Simulation summary

Compound  Symmetry  Theory  Remark  Result  experiment
Cs2Hg3S4  Ibam  MS2  -  lattice constant a 6.294 Å; lattice constant b 11.760 Å; lattice constant c 14.543 Å  a = 6.278, b = 11.601, c = 14.431 Å (293 K, diffraction, on the paper's own axes)
alpha-Bi2Mg3  -  MS2  -  isotropic shear modulus 16.2 GPa; isotropic Young's modulus 43.0 GPa; isotropic Poisson's ratio 0.324; elastic constant C11 64.4 GPa; elastic constant C12 35.5 GPa; elastic constant C13 23.6 GPa  shear modulus 13.4 GPa (resonant ultrasound spectroscopy), Young's modulus 36 GPa (by resonant ultrasound spectroscopy)
trigonal F6Li2Zr  -  HSE06  the highest polar mode's  TO phonon at Γ 491 cm⁻¹  -
chalcopyrite AgInSe2  I-42d  r²SCAN  -  lattice constant a 6.150 Å; lattice constant c 11.872 Å  a = 6.109 Å (chalcopyrite)
calcite-type CCdO3  -  r²SCAN  -  cohesive energy 4.92 eV per atom  -
barium magnesium fluoride (BaMgF4)  Cmc2_1, no. 36  BLYP  -  formation energy -3.86 eV per atom  -
orthorhombic Cl2Pb  -  LAK  -  computed band gap 4.50 eV  band gap 4.86 eV (probably a direct gap, at an unstated temperature, from optical spectra, on microcrystals embedded in NaCl)
As2Na2OTi2  I4/mmm, no. 139  r2SCAN0  -  Debye temperature 425 K  -